Calculated properties

LDA gives trigonal HgTe2Zn (P3m1, #156) (remark: without LO-TO splitting) a top optical phonon of 181 cm⁻¹. LAK predicts that cubic HfN (hafnium nitride) (Fm-3m, #225) (at 9 GPa) (remark: without LO-TO splitting) has a top optical phonon of 517 cm⁻¹. SevenNet-0+D3(BJ) (machine-learned potential) predicts that rhombohedral NaS3V (R3c, #161) (remark: without LO-TO splitting) has a top optical phonon of 449 cm⁻¹. PET-MAD-S 1.6+D3(BJ) (machine-learned potential) gives monoclinic ZnSiO3 (zinc metasilicate) (C2/m, #12) (uniaxial [010] strain of +1%) (remark: without LO-TO splitting) a top optical phonon of 936 cm⁻¹. MACE-MPA-0+D3(BJ) (machine-learned potential) gives orthorhombic MoSe4W (Pmmn, #59) (+1% [010] uniaxial strain, lateral dimensions fixed) (remark: without LO-TO splitting) a top optical phonon of 321 cm⁻¹. SevenNet-l3i5 (machine-learned potential) gives tetragonal RbO3 (rubidium ozonide) (I4/mcm, #140) (remark: without LO-TO splitting) a top optical phonon of 1000 cm⁻¹. PBEsol predicts that cubic scandium nitride (biaxial ε_∥ = +2%, (111) plane) (remark: without LO-TO splitting) has a top optical phonon of 281 cm⁻¹. In experiments on ScN (Fm-3m), the highest zone-centre phonon is 340.7 cm⁻¹ (film, spectroscopic ellipsometry). r2SCAN predicts that hexagonal Al2Th (P6/mmm, #191) (+2.4% [0001] uniaxial strain, lateral dimensions fixed) (remark: without LO-TO splitting) has a top optical phonon of 395 cm⁻¹. PBE predicts that tetragonal BrIK2 (P4/mmm, #123) (remark: without LO-TO splitting) has a top optical phonon of 132 cm⁻¹. PET-OMat-S (machine-learned potential) predicts that cubic AgCoInPd (F-43m, #216) (at 4 GPa) (remark: without LO-TO splitting) has a top optical phonon of 178 cm⁻¹. GFN1-xTB (tight binding) predicts that SiGe (Ama2) (+1.5% shear strain between [001] and [010]) (remark: without LO-TO splitting) has a top optical phonon of 430 cm⁻¹. In the lab, Si0.5Ge0.5 (diamond-type random alloy, Fd-3m) shows a highest zone-centre phonon of 490 cm⁻¹ (film, 300 K, Raman scattering). PBEsol predicts that monoclinic GeSnTe2 (Cm, #8) (remark: without LO-TO splitting) has a top optical phonon of 147 cm⁻¹. r2SCAN gives SrWO3 (Pm-3m) (on the lattice of BaWO3) (remark: without LO-TO splitting) a top optical phonon of 589 cm⁻¹. MACE-MPA-0 (machine-learned potential) predicts that orthorhombic AgAl8Cu2Pt (C222, #21) (remark: without LO-TO splitting) has a top optical phonon of 303 cm⁻¹. PET-OMat-S (machine-learned potential) predicts that a freestanding sheet of NaNbCl6 (sodium hexachloroniobate) (+1.5% in-plane biaxial strain) (remark: without LO-TO splitting) has a top optical phonon of 385 cm⁻¹. PBE+D3 gives rhombohedral Sb2Te3 (antimony telluride) (R-3m, #166) (at 8 GPa) (remark: without LO-TO splitting) a top optical phonon of 180 cm⁻¹. In experiments on Sb2Te3 (rhombohedral, R-3m) at ambient pressure, the highest zone-centre phonon is 165 cm⁻¹ (Raman spectroscopy). PET-OMAD-S (machine-learned potential) gives rhombohedral As2Ga5NP2 (R3m, #160) (remark: without LO-TO splitting) a top optical phonon of 570 cm⁻¹. PET-OMat-S (machine-learned potential) predicts that cubic MoOS (F-43m, #216) (remark: without LO-TO splitting) has a top optical phonon of 391 cm⁻¹. PBEsol predicts that hexagonal AlBaSi (P-6m2, #187) (biaxial ε_∥ = -1%, (0001) plane) (remark: without LO-TO splitting) has a top optical phonon of 435 cm⁻¹. MACE-MPA-0 (machine-learned potential) gives monoclinic Ag3In3Sn2 (Pm, #6) (remark: without LO-TO splitting) a top optical phonon of 129 cm⁻¹. PBEsol gives HfZr2O6 (C2) (on the lattice of HfTi2O6) (remark: without LO-TO splitting) a top optical phonon of 905 cm⁻¹. PBEsol predicts that rock-salt thorium mononitride (remark: without LO-TO splitting) has a top optical phonon of 371 cm⁻¹. PET-MAD-S 1.6 (machine-learned potential) gives a freestanding sheet of SSeSn (+1.6% in-plane biaxial strain) (remark: without LO-TO splitting) a top optical phonon of 324 cm⁻¹. PBE gives trigonal Ga2InN3 (P3m1, #156) (remark: without LO-TO splitting) a top optical phonon of 670 cm⁻¹.